Compound & Symmetry & System & Theory & Remark & Volume [A^3/atom] & expt. \\
\hline
SnAl₂CdO₆ & P-3m1 & - & rev-vdW-DF2 & - & 12 & - \\
CsGeS₃ & P-1 & - & DFT-PBEsol & - & 29 & - \\
AlCuNi₂ & P4/mmm & - & DFT-r2SCAN & - & 11 & - \\
CoV₅Ge₂ & P-4m2 & - & DFT-r2SCAN & - & 13 & - \\
MgAu₄Ca₅ & P4/mmm & - & SevenNet-0 (machine-learned potential) & - & 26 & - \\
Cd₆Sn₂S₇Se & P3m1 & - & DFT-r2SCAN & - & 28 & - \\
Mn₂Pd₃Fe₃ & Pmmm & +1.6% equibiaxial strain in (001) & DFT-PBEsol & not the ground state & 13 & - \\
ZrNi2Sb2 & I4/mmm & - & DFT-PBEsol & - & 18 & - \\
SnAlPt₂Ca & P4/nmm & - & CHGNet 0.3.0 (machine-learned potential) & - & 21 & - \\
MgZnSeTe & R3m & - & WC & - & 27 & - \\
ε-CoSi & - & uniaxial [111] strain of -1% & DFT-PBEsol & - & 10 & - \\
GaW₂C & R-3m & - & DFT-HSE06 & - & 13 & - \\
MgS & R3m & - & DFT-PBEsol & - & 23 & MgS (Fm-3m): volume = 17.61 Å³/atom (diffraction) \\
CuAu-I-type MnPt & - & - & OFR2 & doubtful: the run may have ended in a false, metastable or unconverged electronic or spin state & 14 & volume = 14.66 Å³/atom (diffraction) \\
Zr5TiGa2C2 & Amm2 & - & DFT-PBEsol & - & 17 & - \\
Cu₃Tl₂Se₄ & Fmmm & - & MACE-MPA-0 (machine-learned potential) & doubtful: it relaxed to a cell whose proportions differ from the given one's by over 8% & 25 & - \\